First-principles data

Formula	Space group	System	Theory	Remark	Result	experiment
monoclinic YSc3O6	P2_1/m	H interstitial (H_{i}), growth conditions giving the lowest defect formation energy	r2SCAN with HSE06 band edges	-	formation energy with Fermi level at valence band top (charge +1) -1.53 eV; formation energy with Fermi level at valence band top (charge -1) 5.42 eV	-
rosiaite-type calcium metaantimonate	-	Ca-on-Sb antisite defect (Ca_{Sb}), growth conditions giving the lowest defect formation energy	r2SCAN with HSE06 band edges	-	formation energy with Fermi level at valence band top (charge -2) 11.74 eV; formation energy with Fermi level at valence band top (charge -3) 15.06 eV	-
orthorhombic NdYbS3	Cmcm	(100) surface, terminated by NdYbS3 over NdYbS3	r²SCAN	-	surface energy 1.11 J/m²	-
orthorhombic Sr3Sn2O7	Cmcm	(111) surface, terminated by half a layer of Sr over O	r²SCAN	-	outer atoms move out from slab middle (Sr) -0.30 Å	-
rutile MoO2	P42/mnm	neutral O vacancy, O-rich	r2SCAN+U	-	formation energy 5.05 eV	-
Ag0.25Cu0.75GaSe2	I-42d	random-alloy phase	HSE06	-	calculated band gap with spin-orbit coupling 1.28 eV; calculated gap bowing 0.28 eV	-
BaPt2S3	P41212	-	r²SCAN	-	volume 24.0 Å³ per atom	volume 23.55 Å³/atom (diffraction)
elemental silicon	-	substitutional In paired with a Co interstitial (In_{Si}–Co_{i})	HSE06	-	binding energy (positive if they attract) (Fermi level at the valence band's top) 0.39 eV; binding energy (positive if they attract) (Fermi level at mid-gap) 0.53 eV; binding energy (positive if they attract) (Fermi level at the conduction band's bottom) 0.47 eV; binding energy (positive if they attract) (between neutral defects) 1.48 eV	-
stibiocolumbite (NbSbO4)	-	vacancy on the O sublattice (V_{O}), 4a site, fractional coordinates 0.08, 0.7, 0.44, growth limit where the defect forms most readily	r2SCAN with HSE06 band edges	further charges may be stable	formation energy with Fermi level at valence band top (charge +2) -3.09 eV; formation energy with Fermi level at valence band top (charge 0) 2.81 eV	-
pyrochlore thulium dititanate	-	vacancy on the O sublattice (V_{O}), 48f (0.42, 0.12, 0.12), growth conditions giving the lowest defect formation energy	r2SCAN with HSE06 band edges	further charges may be stable	formation energy with Fermi level in mid gap -1.03 eV	-
MgZnSe2	I-42d	(101) surface, ending in half a plane of Se over Mg	r2SCAN+rVV10	-	surface energy 0.76 J/m²	-
tetragonal Mg2CdZnO4	I-42m	Li substitutional on Zn (Li_{Zn})	r2SCAN with HSE06 band edges	further charges may be stable	unpaired electrons (charge 0) 1; unpaired electrons (charge -1) 0.00	-
tetragonal GdFe2Si2	I4/mmm	(001) surface, terminated by half a layer of Gd over Si	r²SCAN	-	outer atoms move out from slab middle (Gd) -0.23 Å	-
orthorhombic ZrNiSi	Pnma	(001) surface, terminated by Ni over Si	r²SCAN	-	tensile surface stress averaged over directions 1.0 N/m	-
double perovskite Sr2CaWO6	P2_1/c	neutral vacancy on the O sublattice (V_{O}), Wyckoff 4e, x = 0.36, y = 0.03, z = 0.27, oxygen-rich growth conditions	r²SCAN	-	unrelaxed formation energy 6.73 eV; change of net moment 0.0 μB	-
CaF2	Fm-3m	Y on Ca's site	r²SCAN	-	metastable transition level above valence band (+1/0) 7.65 eV	-
hexagonal Mn3SbTe3	P6_3/m	(0001) surface, terminated by Mn3SbTe3 over Mn3SbTe3	r2SCAN+rVV10	-	surface energy 0.47 J/m²	-
monoclinic Sr2BiScO6	P2_1/c	Sr-on-Sc antisite defect (Sr_{Sc})	r2SCAN with HSE06 band edges	further charges may be stable	zero phonon line (electron capture at charge 0) 2.67 eV; relaxation energy (electron capture at charge 0) 1.31 eV; mean phonon energy (electron capture at charge 0) 50 meV; lower bound on the Huang Rhys factor (electron capture at charge 0) 26.1; classical barrier to nonradiative capture (electron capture at charge 0) 0.35 eV; emission peak if radiative (electron capture at charge 0) 1.36 eV	-
tetragonal GaAlSb2	I-42d	Ga-on-Al antisite defect (Ga_{Al}), growth conditions giving the lowest defect formation energy	r2SCAN+rVV10 with HSE06 band edges	-	formation energy with Fermi level in mid gap -0.02 eV	-
orthorhombic Ba8Pt5	Amm2	(011) surface, terminated by Ba over Ba and Pt and, on the other side, terminated by BaPt over Pt	r²SCAN	-	mean surface energy 0.38 J/m²; mean tensile surface stress averaged over directions 0.4 N/m	-
orthorhombic CaCuIn2	Cmcm	neutral vacancy on the Ca sublattice (V_{Ca}), calcium-rich environment	r²SCAN	-	unrelaxed formation energy 2.30 eV; change of net moment 0.0 μB	-
tetragonal SrBe2N2	I4/mcm	vacancy on the Sr sublattice (V_{Sr}), growth conditions giving the lowest defect formation energy	r2SCAN with HSE06 band edges	further charges may be stable	formation energy with Fermi level in mid gap 3.61 eV	-
orthorhombic NbCoP	Pnma	(001) surface, terminated by Nb over P	r²SCAN	-	surface energy 2.57 J/m²	-
triclinic NaZn2(SO3)2(OH)·H2O	P-1	-	r2SCAN+rVV10	-	nearest neighbours (H–O) 0.98 Å; nearest neighbours (S–O) 1.52 Å; nearest neighbours (Zn–O) 2.04 Å; nearest neighbours (Na–O) 2.34 Å	-
Mg0.375Ni0.625TiO3	R-3	random-alloy phase	r2SCAN+U	-	volume 10.2 Å³ per atom	-
orthorhombic Hg2PBr	Pmma	-	r2SCAN+rVV10	-	calculated layer band gap 1.01 eV; calculated layer band gap with spin-orbit coupling 1.03 eV	-
orthorhombic Co2Mn3O8	Pmn2_1	(110) surface, terminated by O over Mn (out of MnO), O (out of MnO2), MnO (out of MnO2), O (out of MnO), O and MnO, from the bulk band edges	r2SCAN+U	-	electron affinity 5.10 eV	-
orthorhombic NaHgPO4	Cmcm	(100) surface, terminated by O over NaHgPO2, from the bulk band edges	HSE06	-	electron affinity 4.44 eV	-
cubic Zr6Ru7Ga16	Fm-3m	neutral vacancy on the Zr sublattice (V_{Zr}), zirconium-rich environment	r²SCAN	-	formation energy 2.01 eV	-
wurtzite GaN	P63mc	As on N's site next to interstitial Be	HSE06	-	net spin moment (charge +2) 0 μB	-
HfO2	Pca21	La on Hf's site next to Si on Hf's site	PBE0	the host may rearrange around La_Hf–Si_Hf(+1)	binding energy (positive if they attract) (La_Hf(0) + Si_Hf(+1) → La_Hf–Si_Hf(+1)) 0.69 eV	-
rhombohedral Cs3Zr7BCl20	R-3c	(01-12) surface, terminated by 2 Cl over Zr, from the bulk band edges	r2SCAN+rVV10	-	ionization energy 4.94 eV	-